* C₇H₁₂Cl₆N₆O₆ [No. 5], at p = 3 GPa: r2SCAN+D3(BJ) calculated band gap 4.16 eV
* Ba3SrTaNbO9 [P3m1]: evGW@r2SCAN calculated band gap 5.55 eV
* Ge₃InIr₄Mg₂ [No. 115]: HSEsol calculated band gap 0.00 eV
* Cd₂PbSe₃ [No. 15]: DFT-HSE06 calculated band gap 0.49 eV
* pyrite-type lead(IV) oxide, +1% strain applied along the [111] axis: DFT-PBEsol calculated band gap 0.00 eV; vs observed: unstrained PbO2 (β, P42/mnm): optical gap 1.7 eV
* ZrTaCoSi2 [I-4m2]: DFT-HSE06 calculated band gap 0.00 eV
* D019 WCo3 [P63/mmc], +1.6% biaxial strain in the (10-10) plane: DFT (LDA) calculated band gap 0.00 eV
* In₅O₈Sr [No. 216]: DFT-HSE06 calculated band gap 0.00 eV
* F₈Li₂YYb [No. 82]: DFT-r2SCAN (remark: 4f levels left out) calculated band gap 8.96 eV
* CsKSb₂Zn₂ [No. 164]: DFT-HSE06 calculated band gap 1.17 eV
* CCuNS [No. 186], under uniaxial strain of -4.5% in the [112̄0] direction, other dimensions fixed: DD-r2SCANH calculated band gap 3.82 eV; vs observed: unstrained CCuNS (P63mc): band gap 3.6 eV
* Pt₃Se₄Te₂ [No. 8], at p = 3 GPa: rMS-RPBEl calculated band gap 0.00 eV
* AlAs₂In₂P [No. 6], -1% strain applied along the [001] axis: Hartree-Fock calculated band gap 6.98 eV
* Cl₄F₂SnTl₂ [No. 12], (001) biaxial strain, ε = +2%: TM calculated band gap 3.05 eV
* O₉Sr₃Ti₂Zr [No. 164]: AM05 calculated band gap 2.15 eV
* Y2Ni2CGe2 [C2/m]: BEEF-vdW calculated band gap 0.00 eV
* stannic oxide [No. 61]: DFT-HSE06 calculated band gap 3.02 eV; vs observed: SnO2 (phase not stated): band gap 3.6 eV (macroscopic bulk)
* Br₅Cs₂Li₂Na [No. 1]: GW (G0W0@r2SCAN) calculated band gap 6.78 eV
* Co₄FeMn₄Pt [No. 99]: DFT-r2SCAN calculated band gap 0.00 eV
* Cd₄Y [No. 11], cell parameters taken from YGa₄: DFT-PBEsol calculated band gap 0.00 eV
* BaGe₂PdSi [No. 107], (001) biaxial strain, ε = +2.25%: v2-sregTM calculated band gap 0.00 eV
* gallium vanadate [No. 88]: LDA+U calculated band gap 2.16 eV
* Ag₂AlBiO₄ [No. 10]: optB86b-vdW calculated band gap 1.19 eV
* Ba₂F₆Zn [No. 139], (110) biaxial strain, ε = -2%: DFT-HSE06 calculated band gap 7.21 eV
* Al₃As₄Ga₃P₂ [No. 156]: TPSSh calculated band gap 1.68 eV
* Al₃CuMo₂ [No. 123], (001) biaxial strain, ε = +1%: TASK calculated band gap 0.00 eV
* STe₃VW [No. 156], cell parameters taken from WMoSTe₃: PBEsol+DMFT calculated band gap 0.00 eV
* cadmium metaborate [No. 87], under uniaxial strain of -3.6% in the [001] direction, other dimensions fixed: GW (G0W0@r2SCAN) calculated band gap 4.87 eV
* digallium pentatelluride [No. 87], +2% strain applied along the [100] axis: evGW0@r2SCAN calculated band gap 1.86 eV; vs observed: Ga2Te5 (I4/m): smallest direct gap 1.36 eV (film, optical absorption corrected for scattering)
* HfZrSi2O8 [P422], on the lattice of HfZrTi2O8: DFT-PBEsol calculated band gap 3.30 eV
* Al₃GaP₄ [No. 25], (100) biaxial strain, ε = -1.5%: DFT-HSE06 calculated band gap 2.08 eV
* Cr₂MoSe₄Te₂ [No. 156], at p = 3 GPa: DFT-HSE06 (remark: not the ground state; doubtful) calculated band gap 0.00 eV